{"compound": "tetragonal MnPt3", "space_group": "P4/mmm", "system": "biaxially strained by +0.8% in the (001) plane", "experiment": "unstrained MnPt3 (Pm-3m): volume = 14.83 Å³/atom (diffraction)", "method": "r²SCAN", "V/N [Å^3/atom]": 15.1}
{"compound": "tetragonal W3Si2", "space_group": "P4/mbm", "system": "biaxially strained by +1% in the (001) plane", "method": "HISS+SOC", "V/N [Å^3/atom]": 14.1}
{"compound": "monoclinic C6H5NO3", "space_group": "P21/m", "system": "1 GPa", "experiment": "C6H5NO3 (P21/m) at ambient pressure: volume = 9.91 Å³/atom (125 K, diffraction)", "method": "r2SCAN+D3(BJ)", "V/N [Å^3/atom]": 9.0}
{"compound": "orthorhombic Ti2NbN3", "space_group": "Immm", "system": "biaxially strained by -3% in the (010) plane", "method": "PBEsol", "V/N [Å^3/atom]": 9.2}
{"compound": "monoclinic SnSeO5", "space_group": "C2/c", "system": "6 GPa", "method": "LAK", "V/N [Å^3/atom]": 13.2}
{"compound": "trigonal RaIrPtSe6", "space_group": "P312", "method": "PET-MAD-S 1.6 (machine-learned potential)", "remark": "doubtful: it relaxed to a cell whose proportions differ from the given one's by over 8%", "V/N [Å^3/atom]": 29.3}
{"compound": "trigonal CV2", "space_group": "P-3m1", "system": "uniaxial strain ε = +1.2% along [0001]", "experiment": "unstrained CV2 (Pbcn): volume = 10.99 Å³/atom (diffraction)", "method": "r²SCAN", "V/N [Å^3/atom]": 10.8}
{"compound": "tetragonal ordered Cs0.5Rb0.5BaP", "space_group": "P-4m2", "method": "HSE06", "V/N [Å^3/atom]": 40.5}
{"compound": "orthorhombic Mn3B4", "space_group": "Immm", "system": "biaxially strained by -1.6% in the (100) plane", "experiment": "unstrained Mn3B4 (Immm): volume = 8.24 Å³/atom (diffraction)", "method": "PBEsol", "V/N [Å^3/atom]": 7.6}
{"compound": "GaAlN2", "space_group": "C2/m", "method": "r²SCAN", "V/N [Å^3/atom]": 8.8}
{"compound": "trigonal In6NP4As", "space_group": "P3m1", "method": "TM", "V/N [Å^3/atom]": 24.1}
{"compound": "triclinic La4Y3AlO12", "space_group": "P-1", "system": "biaxially strained by -2.4% in the (100) plane", "method": "PBEsol", "V/N [Å^3/atom]": 13.6}